DFT results

PBEsol predicts that Fe$_{15}$Pd (Pm$\bar{3}$m, cubic) has a plasma energy (carriers by spin, majority) of 4.8 eV, a states at Fermi level (carriers by spin, majority) of 0.77 per eV per atom, an electron phonon coupling lambda (carriers by spin, majority) of 0.33, a transport electron phonon coupling (carriers by spin, majority) of 0.35, a plasma energy (carriers by spin, minority) of 2.8 eV and a states at Fermi level (carriers by spin, minority) of 0.41 per eV per atom.
r²SCAN gives HfAu (P4/nmm, tetragonal) a plasma energy of 4.5 eV, a root mean square Fermi speed of 0.57 ×10⁶ m/s, a coupling weighted logarithmic mean phonon energy of 12 meV, a coupling weighted root mean square phonon energy of 14 meV, a lambda times mean square phonon energy of 48 meV² and a phonon energy below which half of lambda lies of 12 meV.
PBEsol+SOC gives YPtP (P$\bar{6}$m2, hexagonal) a plasma energy of 4.3 eV, a root mean square Fermi speed of 0.57 ×10⁶ m/s, a states of both spins at Fermi level of 0.40 per eV per atom, an electron phonon coupling lambda of 0.47, a transport electron phonon coupling of 0.50 and a phonon energy below which half of the transport coupling lies of 15 meV.
r²SCAN gives Ti4Ru5Zn (P4/mmm) a plasma energy of 4.7 eV, a root mean square Fermi speed of 0.53 ×10⁶ m/s, a states of both spins at Fermi level of 0.43 per eV per atom, an electron phonon coupling lambda of 0.29, a transport electron phonon coupling of 0.26 and a phonon energy below which half of the transport coupling lies of 19 meV.
PBEsol+SOC gives Hf$_3$C$_2$N (Immm, orthorhombic) a plasma energy (a) of 5.6 eV, a plasma energy (b) of 6.0 eV and a plasma energy (c) of 5.5 eV.
r²SCAN gives Nb$_2$BN (Cmcm, orthorhombic) a plasma energy (a) of 5.8 eV, a plasma energy (b) of 3.1 eV and a plasma energy (c) of 5.0 eV.
r²SCAN predicts that PdGa$_5$ (I4/mcm, tetragonal) has a plasma energy of 5.1 eV, a root mean square Fermi speed of 0.93 ×10⁶ m/s, a states of both spins at Fermi level of 0.20 per eV per atom, an electron phonon coupling lambda of 0.50, a transport electron phonon coupling of 0.49 and a phonon energy below which half of the transport coupling lies of 10 meV. Measurements on it find an electron–phonon coupling constant of 0.49 (single crystal, by McMillan's formula, inverted McMillan formula).
r²SCAN predicts that Ti$_2$ZnC (P6$_3$/mmc, hexagonal) has a plasma energy (a) of 5.0 eV and a plasma energy (c) of 2.1 eV.
r²SCAN predicts that Sc$_4$Sb$_3$Se (Cmmm, orthorhombic) has a plasma energy (a) of 3.4 eV, a plasma energy (b) of 3.5 eV and a plasma energy (c) of 3.5 eV.
PBEsol+SOC predicts that Sc$_2$PtAuGe$_2$ (P3m1, trigonal) has a plasma energy of 3.5 eV, a root mean square Fermi speed of 0.52 ×10⁶ m/s, a coupling weighted logarithmic mean phonon energy of 14 meV, a coupling weighted root mean square phonon energy of 18 meV, a lambda times mean square phonon energy of 89 meV² and a phonon energy below which half of lambda lies of 14 meV.
r²SCAN predicts that Mg3Ir (P63cm) has a plasma energy of 4.5 eV, a root mean square Fermi speed of 0.65 ×10⁶ m/s, a coupling weighted logarithmic mean phonon energy of 13 meV, a coupling weighted root mean square phonon energy of 20 meV, a lambda times mean square phonon energy of 96 meV² and a phonon energy below which half of lambda lies of 11 meV.
r²SCAN gives SrGa2 (P6/mmm) a plasma energy (a) of 4.4 eV and a plasma energy (c) of 2.7 eV.